Calculated properties

orthorhombic ordered Ba0.5Ca0.5TiO3 [Amm2, no. 38]; DFT-PBE (remark: doubtful: it includes the strain energy of another functional's geometry); formation energy from the elements: -3.1 eV per atom
HgCdK$_2$Cl$_6$ [No. 123], at 1.5 GPa; hybrid DFT (HSE06); computed energy gap: 1.2 eV
NbTaN [No. 156]; PET-OMAD-S (machine-learned potential); elastic stiffness c44: 77.29 GPa; ν$_{VRH}$: 0.338; polycrystalline longitudinal sound velocity: 5.502 km s⁻¹; S-wave velocity of the polycrystalline material: 2.725 km s⁻¹; elastic Debye temperature θ$_D$: 385.0 K
ScTaC2 [R-3m]; DFT-PBEsol; a: 3.173 angstrom; unit-cell edge length c: 15.79 angstrom; ρ: 9.047 g/cc; avg. NN distance r$_{NN}$: 2.234 angstrom
Al$_2$YScN$_4$ [No. 6]; DFT-PBEsol; formation energy from the elements: -1.4 eV per atom
Al$_3$GaAs$_3$P [No. 160]; DFT (r2SCAN); ρ: 3.797 g/cc; avg. NN distance r$_{NN}$: 2.422 angstrom; a: 3.976 angstrom; unit-cell edge length c: 38.94 angstrom; average of the 4 shortest interatomic distances from the P site: 2.402 angstrom
Fe$_3$GeS$_4$O [No. 187], +2.4% biaxial strain in the (0001) plane, other dimensions held; DFT-PBE; avg. NN distance r$_{NN}$: 2.251 angstrom; minimum first-shell distance around S: 2.344 angstrom; longest center-to-vertex distance in the S coordination polyhedron: 2.525 angstrom
LaHg2 [P6/mmm], -2% biaxial strain in the (0001) plane; PET-OMat-S (machine-learned potential) (remark: without LO-TO splitting); top zone-centre optical mode: 120 cm⁻¹
Ti4CrFe2Pt [R3m], on the lattice of Ti4CrFe2Ni; DFT-PBE (remark: doubtful); density of states within about 0.2 eV of the Fermi energy: 0.313 states/eV per atom
CrRbCsO$_3$ [No. 64]; PBE+U; largest single-site spin moment (m$_{max}$): 1.920 μ_B
cubic barium difluoride [No. 225]; DFT-PBEsol; ρ: 4.972 g/cc; avg. NN distance r$_{NN}$: 2.669 angstrom; a: 6.164 angstrom; average of the 8 shortest interatomic distances from the Ba site: 2.669 angstrom; vs experiment: density = 4.83 g/cm³ (cubic, 298 K), a = 6.2 Å
Hg$_3$Cd$_3$S$_5$Se [No. 8]; PET-OMat-S (machine-learned potential); polycrystalline shear modulus in the Voigt-Reuss-Hill approximation: 16.63 GPa; polycrystalline Young's modulus (Hill): 44.88 GPa
LuYO$_3$ [No. 161], +1.5% uniaxial strain along [11-20], other dimensions held; PBE0; computed energy gap: 6.6 eV
GeBiInTe$_4$ [No. 119]; PET-OMAD-S (machine-learned potential); lowest Γ-point phonon frequency excluding acoustic modes (imaginary reported as negative): -84.56 cm⁻¹
NbNaSe$_2$ [No. 194], -1.2% biaxial strain in the (0001) plane; DFT (r2SCAN); computed energy gap: 0.7 eV
PbHfO$_4$ [No. 115], at 5 GPa; HSE06@PBE; computed energy gap: 1.7 eV